| formula | symmetry | observed | method | volume per atom [A^3/atom] |
|---|---|---|---|---|
| WMo5 | P2/m | - | BLYP | 16.4 |
| NaCl-type AlSb | - | AlSb (F-43m): volume 28.86 Å³/atom (diffraction) | RPBE | 24.4 |